Calculated properties

Calculations on paraguanajuatite (Bi2Se3) with GW (G0W0@PBE) yield a calculated direct band gap of 0.404 eV. When it is measured, the band gap is 0.27 eV (tetradymite, 298 K).
Calculations on Ga2InAs3 (space group Imm2) (-0.5% biaxial strain in the (010) plane) with MACE-MPA-0 (machine-learned potential) yield an average volume per atom of 25.5 Å³ per atom.
With PW91, we obtain for ordered In0.5Ga0.5N (space group P3m1) a calculated band-gap energy of 0.21 eV. Experiment gives In0.5Ga0.5N (alloy, wurtzite, P63mc) a band gap of 1.75 eV (film, 295 K, optical absorption).
With PBE+D3, we obtain for SnPbP2 (space group R3m) an enthalpy of formation of 0.09 eV/atom.
Calculations on WHf (space group Pm-3m) (+2.4% biaxial strain in the (110) plane, other dimensions held) with PET-OMAD-S (machine-learned potential) yield a wavenumber of the lowest-lying optical phonon at the Brillouin zone centre (negative if imaginary) of 150.2 cm-1.
With BLYP, we obtain for TiSi2O6 (space group C222) (at 4 GPa) a calculated band-gap energy of 4.24 eV.
With rev-vdW-DF2, we obtain for SiCN2H5BrCl2 (space group Pmm2) (at 1.5 GPa) a longest center-to-vertex distance in the C coordination polyhedron of 1.091 Å and a (V − V_0)/V_0 of -6.131 %.
With DFT (PBE), we obtain for Mo3CrO12 (space group Pm) (remark: doubtful: it includes the strain energy of another functional's geometry) an enthalpy of formation of -1.76 eV/atom.
Calculations on AlFeIn2O6 (space group C2/m) with MACE-MPA-0 (machine-learned potential) yield an average volume per atom of 11.5 Å³ per atom.
Calculations on SrAsFeMnO6 (space group R3) with DFT (PBE) (remark: not the ground state) yield a magnetic moment of 0.80 Bohr magnetons per atom.
Calculations on AcN (space group P63mc) (+1.5% biaxial strain in the (0001) plane, other dimensions held) with r2SCAN meta-GGA yield an average nearest-neighbor distance of 2.565 Å, a shortest N nearest-neighbour distance of 2.565 Å and a longest center-to-vertex distance in the N coordination polyhedron of 2.576 Å.
With CHGNet 0.3.0 (machine-learned potential), we obtain for RuBiO3 (space group R3c) (remark: doubtful: it relaxed to a cell whose proportions differ from the given one's by over 8%) a bulk elastic modulus of 126 GPa.